trigonal RhAsI (space group No. 156) | DFT-LDA | mean density of states in a window of roughly ±0.2 eV centred on EF 0.481 states/eV per atom | average vF 5.140 10⁵ m/s
BiSbTe4 (space group C2/m) | GGA-PBEsol | computed energy band gap 0.00 eV
hexagonal Li3P (space group P63/mmc), (11-20) surface, 10.6 Å film | HSE06@PBE | ionisation energy 4.63 eV
hexagonal LiY₃S₃Te₂ (space group No. 189) | GGA-PBE | E_form -1.40 eV atom⁻¹
monoclinic SiGe₂N₄ (space group No. 11), V_N⁰ center (site 3 of 4), 28-atom supercell | GGA-PBEsol (remark: doubtful) | total spin magnetic moment of the cell 0.333 μB | maximum site-projected spin moment 0.050 μB
(010)-oriented orthorhombic MoGeSi surface (space group No. 65), d_slab = 16.2 Å | GGA-PBEsol | mean density of states in a window of roughly ±0.2 eV centred on EF 0.334 states/eV per atom
tetragonal SnPbSeS (space group No. 119) | GGA-PBEsol | computed energy band gap 0.00 eV
IrPtGeSi (space group Pmn21) | GGA-PBEsol | E_form -0.62 eV atom⁻¹
(110)-oriented fcc iridium surface (space group No. 225), d_slab = 5.5 Å | DFT-LDA | WF 5.37 eV [measured: work function 5.42 eV (fcc, single crystal, (110) face, field emission retarding potential)]
cubic Na₂PtH₆ (space group No. 225) | GGA-PBEsol | E_form -0.41 eV atom⁻¹
(111)-oriented CaF2-type nickel disilicide surface, d_slab = 12.6 Å | GGA-PBEsol | computed energy band gap 0.00 eV
(110)-oriented zinc-blende ZnSe surface, d_slab = 18.3 Å | DFT-LDA | electron affinity 4.61 eV [measured: electron affinity 4.12 eV ((110) face, photoemission ionisation energy minus band gap)]
(010)-oriented monoclinic GeSiN₂O surface (space group No. 8), d_slab = 8.9 Å | WC | electron affinity 4.61 eV
corundum-type In2O3 (space group R-3c), (0001) surface, 9.8 Å film | CHGNet 0.3.0 (machine-learned potential) | specific surface energy 0.76 J/m²
1T-tin diselenide (space group No. 164), Seᵢ⁰ center, 27-atom supercell | PBE+D3(BJ) | computed HOMO-LUMO gap 0.000 eV
tetragonal Hf₂GeSiO₈ (space group No. 82), V_Hf⁰ center (site 1 of 2), 24-atom supercell | vdW-DF-cx | total spin magnetic moment of the cell 4 μB | maximum site-projected spin moment 0.744 μB
InGaAlP3 (space group Cm), (010) surface, 7.9 Å film | SevenNet-0+D3(BJ) (machine-learned potential) | specific surface energy 0.93 J/m²
tetragonal WMoC (space group No. 119) | PET-MAD-S 1.6 (machine-learned potential) | shear modulus (VRH average) 141.1 GPa | Hill Young's modulus EH 365.6 GPa | C11 617.9 GPa | C12 133.0 GPa | C13 179.9 GPa | C33 467.1 GPa
hexagonal La₅Pb₃ (space group No. 193), K_La center (8-fold site), substituted fraction x = 1/20 | r²SCAN | substitutional energy 1.15 eV
(11-20)-oriented trigonal GaAlN₂ surface (space group No. 156), d_slab = 4.7 Å | HSE06@PBE | computed direct gap Eg,dir 2.850 eV
monoclinic In₃Ga₃Te₅Se (space group No. 6) | TPSS | mean density of states in a window of roughly ±0.4 eV centred on EF 0.420 states/eV per atom
half-Heusler YPdSb (space group F-43m), neutral Y vacancy, 24-atom cell, from the pure elements | LAK (remark: doubtful: it includes the strain energy of another functional's geometry) | formation enthalpy 3.90 eV
(11-20)-oriented trigonal Ga₂AlP₃ surface (space group No. 156), d_slab = 3.9 Å | MACE-MPA-0 (machine-learned potential) | specific surface energy 0.70 J/m²
hexagonal AuAg (space group No. 187) | GGA-PBE (remark: doubtful) | mean density of states in a window of roughly ±0.4 eV centred on EF 0.316 states/eV per atom